Computed values

BiGa2S4 in P4/nnc was studied in strained cells' levels (r2SCAN, without spin-orbit coupling), where its deformation potential Ξ of the conduction band equals 1.5 eV.
Within DFT (r2SCAN), In3PTe3 in Cc is found to have a cell volume per atom of 33.1 Å^3/atom.
Within phonons alone in r2SCAN, at 300 K, Zr2YN2 in Immm is found to have a r2SCAN electron mean free path at room temperature, including any spin-orbit correction of 4.7 nm and a ρph(300 K) from r2SCAN with any SOC correction of 36.98 μΩ cm.
Bi2Si3O9 in P63/m was studied in hybrid DFT (HSE06), where its calculated band-gap energy equals 5.09 eV.
Within hybrid DFT (HSE06), Ca3SbCl3 in Pm-3m is found to have a calculated smallest direct gap of 2.74 eV, a ρ_calc of 2.72 g/cm3 and a decomposition energy ΔEd (compound minus competing phases) of 62 meV/atom.
Within DFT (r2SCAN), AlYGeO5 in Pbam is found to have a high-frequency dielectric constant ε∞ (r2SCAN) of 3.61.
the Au2Ir3(01-18) surface in R-3m was studied in DFT (r2SCAN), where its WF equals 5.47 eV.
baddeleyite-type HfO2 was studied in hybrid DFT (HSE06), where its calculated smallest direct gap equals 5.79 eV, its ρ_calc equals 10.08 g/cm3 and its decomposition energy ΔEd (compound minus competing phases) equals -378 meV/atom. Experimentally, it has a smallest direct gap of 5.61 eV (monoclinic, powder, 300 K, diffuse reflectance) and a density of 10.108 g/cm³ (monoclinic, baddeleyite type, 298 K, X-ray density).
MnAlSi in I4mm was studied in DFT (r2SCAN), where its formation enthalpy equals -0.29 eV atom⁻¹.
Ca3SbN in Pm-3m was studied in r2SCAN+rVV10, where its compression modulus equals 64 GPa.
Within DFT (r2SCAN), MoK3O4 in Pmn2_1 (remark: without LO-TO splitting) is found to have a maximum zone-center phonon frequency (no LO-TO splitting) of 785 cm⁻¹.
Within r2SCAN+U+rVV10, Mn2Li2Si2O7 in Ama2 is found to have an elastic shear modulus of 52 GPa and a Young's modulus of elasticity of 134 GPa.
Al3Ni4Ge in R-3m was studied in DFT (r2SCAN), where its cell volume per atom equals 11.8 Å^3/atom.
BeAg2SiTe4 in I-4 was studied in r2SCAN+rVV10, where its κL along a at room temperature (BTE, r2SCAN) equals 1.57 W/m-K, its component of the lattice thermal conductivity tensor along b at room temperature (DFT-r2SCAN, BTE) equals 1.57 W/m-K, its c-axis lattice thermal conductivity at room temperature from the Boltzmann transport equation with r2SCAN equals 1.31 W/m-K, its κ-weighted median phonon MFP (r2SCAN, BTE, 300 K) equals 38.2 nm, its r2SCAN-BTE orientationally averaged lattice thermal conductivity at room temperature in the isotopically pure limit equals 1.50 W/m-K and its 4-phonon to total scattering rate ratio τ_4ph⁻¹/τ_tot⁻¹ for heat-carrying modes at room temperature (r2SCAN with dispersion correction) equals 23.1 %.
the NbZrN(110) surface in P4/nmm was studied in DFT (PBEsol), where its specific surface energy equals 2.00 J m⁻².
Within r2SCAN, for the best-conducting or the mean polarisation, BiSc2O in P4/nmm (remark: above a zero of ε1 at 1.20 eV that is too damped to count) is found to have an energy of the first plasmon for the polarisation of highest conductivity or averaged over polarisations of 13.74 eV.
Within Boltzmann equation in r2SCAN+U, monoclinic VO2 in P2_1/c (remark: without scattering by spins) is found to have a ratio of κph along the most conductive direction to that along the least conductive (300 K, Boltzmann equation, r²SCAN+U) of 1.30, a smallest principal value of the lattice thermal conductivity tensor at room temperature from the Boltzmann transport equation with r²SCAN+U of 4.73 W/m-K and an average κ_lat (r2SCAN+U, 300 K) of 5.35 W/m-K. Measurements on it find a thermal conductivity of 3.5 W/(m K) (polycrystal, 99% dense, 295 K, laser flash).
V2TiLi2O6 in C2/m was studied in Boltzmann equation in r2SCAN+U (remark: without scattering by spins), where its lattice thermal conductivity anisotropy κ_max/κ_min at room temperature (r2SCAN+U) equals 4.71, its r2SCAN+U phonon thermal conductivity at room temperature in the direction of poorest heat conduction equals 2.06 W/m-K and its average lattice thermal conductivity at room temperature from the Boltzmann transport equation with r2SCAN+U equals 6.79 W/m-K.
the Rb2GeSe3(110) surface in C2/m was studied in r2SCAN+rVV10, where its specific surface energy equals 0.25 J m⁻².
Within DFT (r2SCAN), Ti5ON4 in I4/m is found to have a r2SCAN square-wire resistivity ρ (w = 8 nm, T = 300 K) of 22.6 μΩ cm.
Within DFT (r2SCAN), the (112) surface of B in Pnnm is found to have an ionization potential of 5.27 eV.
Within Boltzmann equation in the hybrid HSE06, with Hg's mass set to 32, HgBeS2 in I-42d (temperature: 300, mass of: Hg, mass: 32.0) is found to have an average lattice thermal conductivity at room temperature from the Boltzmann transport equation (HSE06, mass of one element changed) of 6.36 W/m-K, a lattice thermal conductivity along the most conductive direction at room temperature from the Boltzmann transport equation (HSE06, atomic mass of one element changed) of 6.69 W/m-K, a phonon thermal conductivity κph in the lowest-κ direction at room temperature, from the Boltzmann equation with the HSE06 hybrid functional and a modified mass for one element of 5.71 W/m-K, a κL,max/κL,min at room temperature (HSE06 phonon BTE, mass of one element altered) of 1.17, a mean lattice thermal conductivity κl at room temperature from HSE06 Boltzmann transport, with all elements monoisotopic and one assigned a different mass of 6.39 W/m-K and a mean relative phonon linewidth at room temperature (BTE, HSE06, one element's mass changed) of 2.10 %.
Within DFT (r2SCAN), rocksalt YS in Fm-3m is found to have a compression modulus of 100 GPa. Measurements on it find a bulk modulus of 93 GPa (powder, high-pressure energy-dispersive XRD).
CuBa in P6_3/mmc was studied in vdW-DF3-opt2, where its ρ_calc equals 4.87 g/cm3, its decomposition energy ΔEd (compound minus competing phases) equals -53 meV/atom and its DOS at the Fermi level equals 0.53 per eV per atom.
Within r2SCAN, from the Fermi surface, Ti3HfN4 in Cmmm is found to have an average Drude plasma frequency of 6.80 eV.
Within strained cells' levels (r2SCAN, without spin-orbit coupling), ZnCd3Se4 in P-43m is found to have a deformation potential Ξ of the conduction band of 4.6 eV.
Within DFT (r2SCAN), Ni3Cu2Se8 in C2/m is found to have a compression modulus of 75 GPa.
Within DFT (r2SCAN), Fe9Ta2Tm in R-3m (remark: 4f moments left out) is found to have a largest atom-resolved magnetic moment of 2.66 μ_B, a saturation magnetization of 1.30 T, a modulus of the electron spin polarization P(EF) of 7 % and an energy of the lowest non-ferromagnetic order relative to the ferromagnetic state of 124 meV per magnetic atom.
Within r2SCAN+rVV10, ZnKAs in P6_3/mmc is found to have a compression modulus of 38 GPa.
CoCrSi in Pnma was studied in r2SCAN+DMFT at 600 K with a fixed double counting, paramagnetic, from the conductivity under 0.5 eV, where its effective plasma frequency ωp from the DMFT optical spectral weight below 0.5 eV equals 3.08 eV.
Within r2SCAN+rVV10, β-MoB2 in R-3m is found to have an unscreened plasma frequency along a of 5.57 eV, a b-axis plasma frequency of 5.57 eV, a c-axis plasma frequency of 7.55 eV and a max. eigenvalue of the ωp tensor of 7.55 eV.
Within DD-r2SCANH with spin-orbit coupling, CuTaO3 in R-3c is found to have a calculated band-gap energy of 1.82 eV. Experiment gives it a band gap of 2.23 eV (powder, diffuse reflectance).